DFT results

PBE0 run on AgC6F5 in Cmcm, +1.12% shear strain between [001] and [100] finished: calculated VBM–CBM gap = 4.88 eV
PBEsol+DMFT run on FeRh₂Ge in Fm-3m, at the lattice parameters of FeCo₂Ge finished: calculated VBM–CBM gap = 0.00 eV
LDA run on Ag₂CuSn in Fm-3m finished: calculated VBM–CBM gap = 0.00 eV
PBEsol+SOC run on URh₂Sn₂ in I4/mmm (remark: not the ground state) finished: calculated VBM–CBM gap = 0.00 eV
GW (G0W0 from r2SCAN) run on anhydrous magnesium chloride, free-standing 2D crystal, in-plane strain: -0.5%, biaxial (remark: doubtful) finished: calculated VBM–CBM gap = 10.07 eV
HSE12 run on B1 aluminium nitride, ε_[110] = -3%, uniaxial finished: calculated VBM–CBM gap = 6.47 eV [measured: unstrained AlN (phase not stated): band gap 6.2 eV (extrapolated to 0 K, Varshni fit)]
HSE06 run on UVC₂ in Pnma finished: calculated VBM–CBM gap = 0.00 eV
PBEsol+SOC run on PrScOS2 in P4/nmm finished: calculated VBM–CBM gap = 0.00 eV
BLYP run on ordered YSc₀.₅Al₀.₅N₂ in I-4m2 finished: calculated VBM–CBM gap = 0.63 eV
HSE06 run on NiAgCuAl in Pmmm finished: calculated VBM–CBM gap = 0.00 eV
PBEsol+DMFT run on NbCrF₆ in P4/mmm, at the lattice parameters of NbMoF₆ finished: calculated VBM–CBM gap = 0.78 eV
HISS run on Ca₂Rh in I4/mcm finished: calculated VBM–CBM gap = 0.00 eV
PBEsol+D3(BJ) run on hexagonal Al₄SiC₄, at p = 4.5 GPa finished: calculated VBM–CBM gap = 1.04 eV [measured: Al4SiC4 (hexagonal, P63mc) at ambient pressure: band gap 2.4 eV (single crystal, UV-Vis-NIR transmittance)]
MGGAC run on Ti₂TaIr in Ama2 finished: calculated VBM–CBM gap = 0.00 eV
LDA run on Al₆PSb₅ in Pmmm, at p = 6 GPa finished: calculated VBM–CBM gap = 0.00 eV
AK13 run on thortveitite-type indium pyrosilicate finished: calculated VBM–CBM gap = 4.35 eV
GW (G0W0 from HSE06) run on KAuS2O8 in P-1 finished: calculated VBM–CBM gap = 5.48 eV
PBEsol run on BaMn₂Ge₂ in I4/mmm, +2% (001) biaxial strain, out-of-plane dimension fixed finished: calculated VBM–CBM gap = 0.00 eV
PBE0 run on BaYAlO₄ in Imma finished: calculated VBM–CBM gap = 4.51 eV
r²SCAN run on PtAg₃ in Pm-3m finished: calculated VBM–CBM gap = 0.00 eV
r²SCAN run on MnPdNi in C2/m, at p = 7.5 GPa finished: calculated VBM–CBM gap = 0.00 eV
r²SCAN run on LuCoAl₂ in Cmcm finished: calculated VBM–CBM gap = 0.00 eV
HSE06 run on ReSnTeS₂Se in Cm, +3% equibiaxial strain in (010) finished: calculated VBM–CBM gap = 0.00 eV
HSE06+D3(BJ) run on CSe2 in Pbcn, at 6 GPa finished: calculated VBM–CBM gap = 1.46 eV